{"compound": "Cs4C5O11(CO3)", "space_group": "P1", "method": "r²SCAN", "volume [Å³ per atom]": 20}
{"compound": "RhNbO4", "space_group": "Cmcm", "method": "r²SCAN", "density [g/cm³]": 6.48, "decomposition energy (negative if stable) [meV atom⁻¹]": 32, "cohesive energy (E_coh) [eV atom⁻¹]": 5.91}
{"compound": "trigonal kalsilite (KAlSiO4)", "method": "HSE06", "theoretical min. direct gap [eV]": 6.34}
{"compound": "Pb3CdO4Br2", "space_group": "I-4m2", "method": "HSE06", "theoretical bandgap energy [eV]": 1.2}
{"compound": "SrCl2", "space_group": "P-3m1", "method": "HSE06", "theoretical bandgap energy [eV]": 6.5, "expt.": "SrCl2 (Fm-3m): band gap = 7.5 eV"}
{"compound": "(NO2)BiF6", "space_group": "Cmmm", "method": "HSE06", "theoretical min. direct gap [eV]": 5.11}
{"compound": "YB2C2", "space_group": "P4/mbm", "method": "r²SCAN", "density [g/cm³]": 4.38, "decomposition energy (negative if stable) [meV atom⁻¹]": -43, "electronic density of states at the Fermi level N(E_F) [per eV per atom]": 0.184}
{"compound": "orthorhombic Bi2MoO6", "method": "r²SCAN+rVV10", "magnetic moment per atom [μB/atom]": 0.0}
{"compound": "Ti3Se2S2Cl4", "space_group": "P2/m", "method": "HSEsol", "volume [Å³ per atom]": 23}
{"compound": "Y6Fe9Co4Sb", "space_group": "I4/mcm", "method": "r²SCAN", "volume [Å³ per atom]": 18}
{"compound": "BiSeI (bismuth selenide iodide)", "space_group": "P3m1", "method": "HSE06+D3", "enthalpy of formation [eV atom⁻¹]": -0.4, "expt.": "BiSeI (Pnma): formation enthalpy = -103 kJ/mol (at 298 K, by electromotive force measurements)"}
{"compound": "Mg5Ti3Ni2", "space_group": "P4/mmm", "method": "PBE", "enthalpy of formation [eV atom⁻¹]": -0.1}
{"compound": "Li2LaVN3", "space_group": "C2/m", "method": "r²SCAN+rVV10", "magnetic moment per atom [μB/atom]": 0.0}
{"compound": "ZrTi4N5", "space_group": "R-3m", "method": "PBE", "bulk modulus B [GPa]": 268}
{"compound": "Li4As2Se3", "space_group": "P2/c", "method": "HSE06", "theoretical bandgap energy [eV]": 2.3}
{"compound": "NaSbS2", "space_group": "Fdd2", "method": "HSE06+D3", "magnetic moment per atom [μB/atom]": 0.0}
{"compound": "Ac2O2Se", "space_group": "P-3m1", "method": "PBE", "density [g/cm³]": 8.06, "decomposition energy (negative if stable) [meV atom⁻¹]": -107, "cohesive energy (E_coh) [eV atom⁻¹]": 6.28}
{"compound": "Rb2ZrSnS4", "space_group": "C2/c", "method": "HSE06", "theoretical min. direct gap [eV]": 2.19}
{"compound": "RbInMo2O8 (rubidium indium molybdate)", "space_group": "P-3m1", "method": "r²SCAN", "theoretical min. direct gap [eV]": 4.63}
{"compound": "VF3", "space_group": "P6/mmm", "method": "r²SCAN", "enthalpy of formation [eV atom⁻¹]": -3.3, "expt.": "VF3 (R-3c): formation enthalpy = -1263 kJ/mol (quoted experimental enthalpy)"}
{"compound": "Nb2W13Pd3In2", "space_group": "P4/mmm", "system": "without spin polarization", "method": "r²SCAN", "enthalpy of formation [eV atom⁻¹]": -0.1}
{"compound": "NbCo3", "space_group": "P63/mmc", "method": "r²SCAN", "enthalpy of formation [eV atom⁻¹]": 0.0, "expt.": "NbCo3 (phase not stated): formation enthalpy = -14.1 kcal/mol (298 K)"}
{"compound": "SiHBr3", "space_group": "Pnma", "method": "r²SCAN+D4", "theoretical bandgap energy [eV]": 5.2}
{"compound": "CaCrRhO4", "space_group": "P2_1/m", "method": "r²SCAN+U", "density [g/cm³]": 5.07, "decomposition energy (negative if stable) [meV atom⁻¹]": 43}
{"compound": "Zn2ThSe4", "space_group": "Cccm", "method": "r²SCAN+rVV10", "bulk modulus B [GPa]": 66}
{"compound": "CaYAs", "space_group": "Pnma", "system": "no spin", "method": "PBE", "volume [Å³ per atom]": 27}
{"compound": "Y2TeI4", "space_group": "C2/m", "method": "r²SCAN", "volume [Å³ per atom]": 38}
{"compound": "LuMg2Cr3S8", "space_group": "R-3m", "method": "r²SCAN", "density [g/cm³]": 3.78, "decomposition energy (negative if stable) [meV atom⁻¹]": 37, "cohesive energy (E_coh) [eV atom⁻¹]": 4.43}
{"compound": "YbLuGa4", "space_group": "Pmmn", "method": "r²SCAN", "shear modulus G [GPa]": 45, "Young's modulus [GPa]": 111}
{"compound": "KBiTi2O6", "space_group": "Imm2", "method": "r²SCAN", "enthalpy of formation [eV atom⁻¹]": -2.4}
{"compound": "Ce4BiN2Te", "space_group": "P4mm", "method": "PBE", "density [g/cm³]": 7.62, "decomposition energy (negative if stable) [meV atom⁻¹]": 40, "cohesive energy (E_coh) [eV atom⁻¹]": 5.37, "electronic density of states at the Fermi level N(E_F) [per eV per atom]": 3.07}
{"compound": "Tl2AgCrF6", "space_group": "Fm-3m", "method": "PBE", "density [g/cm³]": 6.71, "decomposition energy (negative if stable) [meV atom⁻¹]": 16, "cohesive energy (E_coh) [eV atom⁻¹]": 3.78}